{"compound": "CaCuP", "space_group": "P6_3/mmc", "method": "PBE0", "calculated minimum direct band gap [eV]": 2.16, "crystallographic density Dx [g/cm3]": 4.02}
{"compound": "barium diazide", "space_group": "C2/m", "method": "HSE06 hybrid DFT", "calculated minimum direct band gap [eV]": 4.64, "crystallographic density Dx [g/cm3]": 2.88, "signed distance to the hull of all other phases (positive above) [meV atom⁻¹]": 118, "experimental value": "Ba(N3)2 (P21/m): density = 3.22 g/cm³"}
{"compound": "LiBe2AlC2", "space_group": "R3m", "method": "an independent-particle absorption spectrum (r²SCAN, shifted to HSE06's gap)", "IPA optical dielectric constant": 6.46, "IPA birefringence Δn(0) in the static limit": 0.039, "independent-particle refractive index in the long-wavelength limit": 2.54, "variation of the optical absorption onset with polarisation [eV]": 1.04, "calculated absorption onset relative to the band gap [eV]": 1.94}
{"compound": "MnPd3N", "space_group": "Pm-3m", "method": "r2SCAN meta-GGA", "E_form [eV per atom]": 0.02}
{"compound": "orthorhombic magnesium tin nitride", "method": "r²SCAN+rVV10, averaged at 300 K", "direction-averaged hole mass [m0]": 1.10}
{"compound": "AcTe2F", "space_group": "Amm2", "method": "r²SCAN+rVV10", "crystallographic density Dx [g/cm3]": 7.37, "signed distance to the hull of all other phases (positive above) [meV atom⁻¹]": 84, "cohesive energy per atom [eV per atom]": 4.74, "DOS(EF) [per eV per atom]": 0.14}
{"compound": "Li2Al2SiS6", "space_group": "Cc", "method": "r2SCAN meta-GGA", "E_form [eV per atom]": -1.26}
{"compound": "SbSeI", "space_group": "Pnma", "method": "r²SCAN+rVV10 with independent particles and r²SCAN+rVV10's gap, at long wavelengths", "IPA birefringence Δn(0) in the static limit": 0.629, "independent-particle refractive index in the long-wavelength limit": 3.37}
{"compound": "K3S3Cl", "space_group": "Ama2", "method": "DD-r²SCANH", "smallest vertical gap relative to the band gap Eg, both from DD-r2SCANH [eV]": 0.01}
{"compound": "NiSi6", "space_group": "P-3m1", "method": "r2SCAN meta-GGA", "crystallographic density Dx [g/cm3]": 3.24, "signed distance to the hull of all other phases (positive above) [meV atom⁻¹]": 114, "cohesive energy per atom [eV per atom]": 4.70, "DOS(EF) [per eV per atom]": 0.26}
{"compound": "Li2GeTe2", "space_group": "P-3m1", "method": "r²SCAN+rVV10", "lowest optical phonon frequency at Γ [cm-1]": -69, "frequency of the highest optical mode at the Γ point (LO–TO splitting included) [cm-1]": 357}
{"compound": "Hg2AuSbF6", "space_group": "R-3", "system": "wavelength: 633, thickness: 10", "method": "r2SCAN meta-GGA", "yellowness (b*)": 17, "chroma √(a*² + b*²)": 17, "solar absorptance of a flat surface [%]": 39, "VLT of a 10 nm film [%]": 93, "width of the photon-energy range with indefinite permittivity [eV]": 2.64}
{"compound": "LiCa2Ga", "space_group": "Fm-3m", "method": "r2SCAN meta-GGA", "net magnetization [μB/atom]": 0.00}
{"compound": "NaHoGa4", "space_group": "P-6m2", "method": "r2SCAN meta-GGA", "remark": "4f moments left out", "net magnetization [μB/atom]": 0.00}
{"compound": "LaIrAsO", "space_group": "P4/nmm", "method": "isotropic Eliashberg theory in PBEsol", "superconducting Tc within the isotropic approximation to Eliashberg theory [K]": 0.7}
{"compound": "(HBr)(HI)2", "space_group": "Cmc21", "method": "r²SCAN+rVV10", "E_form [eV per atom]": -0.08}
{"compound": "CaYCuAs2", "space_group": "P6_3mc", "method": "r2SCAN meta-GGA", "crystallographic density Dx [g/cm3]": 5.19, "signed distance to the hull of all other phases (positive above) [meV atom⁻¹]": 25, "cohesive energy per atom [eV per atom]": 4.44, "DOS(EF) [per eV per atom]": 0.02}
{"compound": "Ta2Si", "space_group": "I4/mcm", "method": "r2SCAN meta-GGA", "V/N [Å3/atom]": 16.0}
{"compound": "molybdenum iron boride", "space_group": "P4/mbm", "method": "r2SCAN meta-GGA", "E_form [eV per atom]": -0.45}
{"compound": "NaAgBr2", "space_group": "Pmmn", "method": "r2SCAN meta-GGA", "remark": "without LO-TO splitting", "highest optical phonon frequency at Γ [cm-1]": 167}
{"compound": "ordered W0.5Mo0.5Se2", "space_group": "Pmma", "method": "r²SCAN+D4", "crystallographic density Dx [g/cm3]": 7.88, "signed distance to the hull of all other phases (positive above) [meV atom⁻¹]": -5}
{"compound": "CsAgTeBr", "space_group": "P4/nmm", "method": "r²SCAN+rVV10", "net magnetization [μB/atom]": 0.00}
{"compound": "La2Ni2In", "space_group": "Cmmm", "method": "linear response in PBEsol", "EPC constant λ": 0.56, "experimental value": "La2Ni2In (P4/mbm): electron–phonon coupling constant = 0.46 (single crystal, by McMillan's formula, McMillan equation)"}
{"compound": "TiRh", "space_group": "P4/mmm", "method": "r2SCAN meta-GGA", "E_form [eV per atom]": -0.79, "experimental value": "TiRh (phase not stated): formation enthalpy = -143 kJ/mol (calorimetry at 1400 K, high-temperature mixing calorimetry)"}
{"compound": "Ti2MnB2", "space_group": "P4/mbm", "method": "r2SCAN meta-GGA", "E_form [eV per atom]": -0.75}
{"compound": "zinc germanium dinitride", "space_group": "Pmc2_1", "method": "HSE06 hybrid DFT", "calculated bandgap [eV]": 2.73, "experimental value": "ZnGeN2 (Pna21): band gap = 3.2 eV"}
{"compound": "Na2NiRhGe2", "space_group": "P-4m2", "method": "r2SCAN meta-GGA", "remark": "the magnetic order is undecided", "largest atom-resolved magnetic moment [μ_B]": 0.19, "saturation magnetisation μ_0M_s [T]": 0.00, "magnitude of the spin polarization at the Fermi level [%]": 0.0, "energy of the lowest non-ferromagnetic order relative to the ferromagnetic state [meV per magnetic atom]": -0.2}
{"compound": "BaCa2Ti2H14", "space_group": "I4/mmm", "method": "HSE06 hybrid DFT", "calculated bandgap [eV]": 2.30}
{"compound": "LaLuMn2O6", "space_group": "R3", "method": "r2SCAN meta-GGA", "E_form [eV per atom]": -2.95}
{"compound": "ordered Na2.5Li0.5Bi", "space_group": "P4/mmm", "method": "r²SCAN+rVV10", "net magnetization [μB/atom]": 0.00}
{"compound": "indium telluride chloride", "space_group": "P2_1/c", "method": "r²SCAN+rVV10, averaged at 300 K", "direction-averaged hole mass [m0]": 1.17}
{"compound": "RbZnSb2", "space_group": "P2_1/c", "system": "temperature: 300", "method": "Boltzmann equation in PET-MAD, on a structure that the potential relaxed and DFT didn't", "coherence fraction κC/κL at 300 K (MLIP, BTE) [%]": 22, "Γ_4ph/Γ_total of heat-carrying modes (300 K, BTE, ML potential) [%]": 14, "phonon mean-free-path at a normalised accumulated thermal conductivity of 0.5 at 300 K (Peierls–Boltzmann equation, ML interatomic potential) [nm]": 13.2}